First-principles data

LaAuSnS₃ [Cmcm] by PBEsol -> ΔEf -1.0 eV/atom
ZrTiSi [I4/mmm] by PBEsol -> average volume per atom 17 A^3/atom
elemental chlorine (Cl) [C2/m] by rVV10 -> average volume per atom 27 A^3/atom [experiment: Cl (Cmce): volume 28.86 Å³/atom (113 K, diffraction)]
LaYAl₂O₆ [P4/mmm] by DD-RSH-CAM -> theoretical min. direct gap 6.090 eV
radium oxide (RaO) [P6₃/mmc] by MS0 -> E_onset (α = 10 μm⁻¹) 3.972 eV, reflectivity at 589 nm 14.03 %, refractive index n (λ = 589 nm) 2.197, extinction coefficient at 589 nm 0.000, refractive index n (λ = 193 nm) 2.217, extinction coefficient at 193 nm 1.185
C₁₆H₁₀ZnN₄S₄ [C2] by HSE06+D3(BJ) -> theoretical min. direct gap 3.691 eV, harmonic mean of the directional hole effective masses 3.771 m₀
MgCrF6 [R-3] by r2SCAN -> largest single-site spin moment (m_max) 1.884 μB
PdS₂Br₆ [P1̄], under 4 GPa by optB88-vdW -> theoretical bandgap 0.5 eV
Y2SSe2 [C2/m] by r2SCAN -> D_calc 4.395 g/cm^3, avg. NN distance rNN 2.781 Å, length of lattice vector a 6.957 Å, b lattice parameter 12.20 Å, lattice parameter c 6.859 Å, lattice angle β of the conventional cell 107.2 deg
IrRh2Pt12 [I4/m] by OFR2 -> density of states N(E) averaged over approximately EF ± 0.4 eV 1.516 states/eV per atom
InGaAlP₃ [I4mm] by PET-MAD-S 1.6 (machine-learned potential) -> lowest ω_opt(Γ) (< 0 if imaginary) 54.58 cm^-1
Cu₂AlGaO₄ [R3̄m] by r2SCAN+D3(BJ)-ATM (remark: without LO-TO splitting) -> highest phonon wavenumber at q = 0 (without LO–TO splitting) 800 cm^-1
eta-trimanganese dinitride, magnetic moments reversed on every other (110) plane by r2SCAN -> average volume per atom 11 A^3/atom
VPt₄S₃Se₇ [P3m1] by LDA -> magnetic moment per atom 0.1 μB/atom
TaGe [Immm] by PBEsol -> S-wave velocity of the polycrystalline material 2.549 km/s, Debye temperature ΘD from the average sound velocity 328.9 K
MoSnSSe₃ [Cm] by MACE-MPA-0 (machine-learned potential) (remark: doubtful: it includes the strain energy of another functional's geometry) -> ΔEf -0.3 eV/atom
In2Ga5 [R-3m] by PET-OMAD-S (machine-learned potential) -> elastic stiffness c11 56.09 GPa, elastic stiffness c12 49.20 GPa, elastic stiffness c13 44.24 GPa, elastic stiffness c33 43.32 GPa, elastic stiffness c44 10.36 GPa
Co₂Ni [P3̄m1] by PBEsol -> average volume per atom 10 A^3/atom
La₂MnIr₃P₄ [P4̄m2] by PBEsol -> density of states N(E) averaged over approximately EF ± 0.2 eV 0.476 states/eV per atom, G_Hill 86.90 GPa, Young's modulus (Voigt–Reuss–Hill average) 224.8 GPa, elastic stiffness c11 294.1 GPa, elastic stiffness c12 136.4 GPa, elastic stiffness c13 121.9 GPa
HfGaS₂ [R3̄m] by r2SCAN -> density of states N(E) averaged over approximately EF ± 0.2 eV 0.426 states/eV per atom, mean Fermi velocity ⟨vF⟩ 5.706 10⁵ m/s, G_Hill 16.09 GPa, Young's modulus (Voigt–Reuss–Hill average) 42.30 GPa, elastic stiffness c11 103.3 GPa, elastic stiffness c12 28.19 GPa
ZnSn₄Se₅ [R3̄m] by PBEsol -> average volume per atom 25 A^3/atom
Ru2Co3PtAl6 [P4/mmm] by PBEsol+SOC -> density of states N(E) averaged over approximately EF ± 0.4 eV 0.551 states/eV per atom, largest single-site spin moment (m_max) 0.252 μB, maximum on-site orbital magnetic moment (absolute value) 0.011 μB
La₂Co₄SiGeN₂ [Amm2], FM by PBEsol -> magnetic moment per atom 0.1 μB/atom
BaAu2AlSn [P4/nmm], at 1 GPa by r2SCAN -> length of lattice vector a 4.769 Å, lattice parameter c 10.63 Å, D_calc 9.301 g/cm^3, avg. NN distance rNN 2.829 Å, shortest bond length from Au to its first coordination sphere 2.545 Å, longest Au bond length in the first coordination shell 2.920 Å